We ran r²SCAN on Hf4CN3 in C2/m, monoclinic (started as C2/m (form 2)) and found that its near-Fermi-level density of states (DOS, window half-width ≈ 0.4 eV) is 0.236 states/eV per atom and its energy relative to the C2/m (form 1) phase is -6.50 meV per atom. When Ta2O5 in Cm is calculated with r²SCAN, the shortest Ta–neighbor distance in the first coordination shell is 1.861 Å and the longest Ta bond length in the first coordination shell is 2.301 Å. We ran PBEsol0 on zinc-blende ZnSe in F-43m (+3.6% biaxial strain in the (001) plane) and found that its calculated minimum direct band gap is 2.385 eV. Experimentally, unstrained ZnSe (sphalerite, F-43m) has a band gap of 2.58 eV (at Γ). When FeTaS4 in P-6m2, hexagonal (+4.5% biaxial strain in the (0001) plane) is calculated with rev-vdW-DF2, the out-of-plane strain ε_⊥ for the (0001) orientation is -2.385 %. We ran rVV10 on NbSn2S6 in P-3m1 and found that its cell length a is 3.635 Å, its lattice constant c is 17.58 Å, its crystallographic density D_x is 4.313 g/cm^3, its ⟨d_NN⟩ is 2.580 Å, its shortest Nb–neighbor distance in the first coordination shell is 2.550 Å and its longest Nb bond length in the first coordination shell is 2.550 Å. When ZrMoS5 in I4mm, tetragonal (at 4 GPa) is calculated with GGA-PBEsol, the atomic volume is 22.7 A^3/atom. When B3NAsSb in P3m1, trigonal is calculated with GGA-PBEsol, the crystallographic density D_x is 5.368 g/cm^3, the ⟨d_NN⟩ is 1.861 Å, the cell length a is 3.305 Å and the lattice constant c is 15.90 Å. We ran LDA on RuIr in Pm-3m (remark: doubtful) and found that its atomic volume is 14.0 A^3/atom. We ran GGA-PBEsol on CoPd2Ni in P3m1 and found that its total magnetic moment per atom is 0.80 Bohr magnetons per atom. We ran GW (G0W0 from PBE) on 4H-silicon carbide in P6_3mc, hexagonal (+1.6% uniaxial strain along [1-100]) and found that its calculated energy gap is 2.98 eV. In the lab, unstrained SiC (4H, P63mc) shows a band gap of 3.26 eV (below 5 K). We ran GGA-PBEsol on MgCu2-type erbium dialuminide and found that its atomic volume is 19.7 A^3/atom. When a 2D slab of nickel bromide is calculated with HSE, the VBM depth below vacuum is 7.07 eV. We ran GGA-PBE on 4H-zinc sulfide in P6_3mc, hexagonal (started as P63mc (form 2)) and found that its atomic volume is 20.1 A^3/atom. Measurements on ZnS (P63mc) find a volume of 19.81 Å³/atom (4-layer polytype, diffraction). We ran GGA-PBEsol on HfNb5C5 in Cm, monoclinic and found that its near-Fermi-level density of states (DOS, window half-width ≈ 0.4 eV) is 0.286 states/eV per atom. We ran GGA-PBEsol on platinum diarsenide in Pnnm, orthorhombic and found that its near-Fermi-level density of states (DOS, window half-width ≈ 0.2 eV) is 0.122 states/eV per atom. When Ru2NiAl in Fm-3m, cubic (at 8 GPa) is calculated with GGA-PBE, the calculated energy gap is 0.00 eV.